Computed values

r2SCAN0 gives β-ruthenium tetraphosphide an atomic volume of 15 Å3/atom. In the lab, it shows a volume of 15.44 Å³/atom (diffraction).
optB88-vdW predicts that C15 ZrFe2 (Fd-3m) has an atomic volume of 14 Å3/atom. Experiment gives it a volume of 14.83 Å³/atom (diffraction).
revPBE+D3 gives gallium nitride a computed bandgap energy of 1.9 eV. When it is measured, the band gap is 3.44 eV (direct).
vdW-DF-cx gives NaBH4 (P42/nmc) a formation energy per atom of -0.3 eV/atom. As measured, NaBH4 (cubic, Fm-3m) has a formation enthalpy of -183.3 kJ/mol (298 K).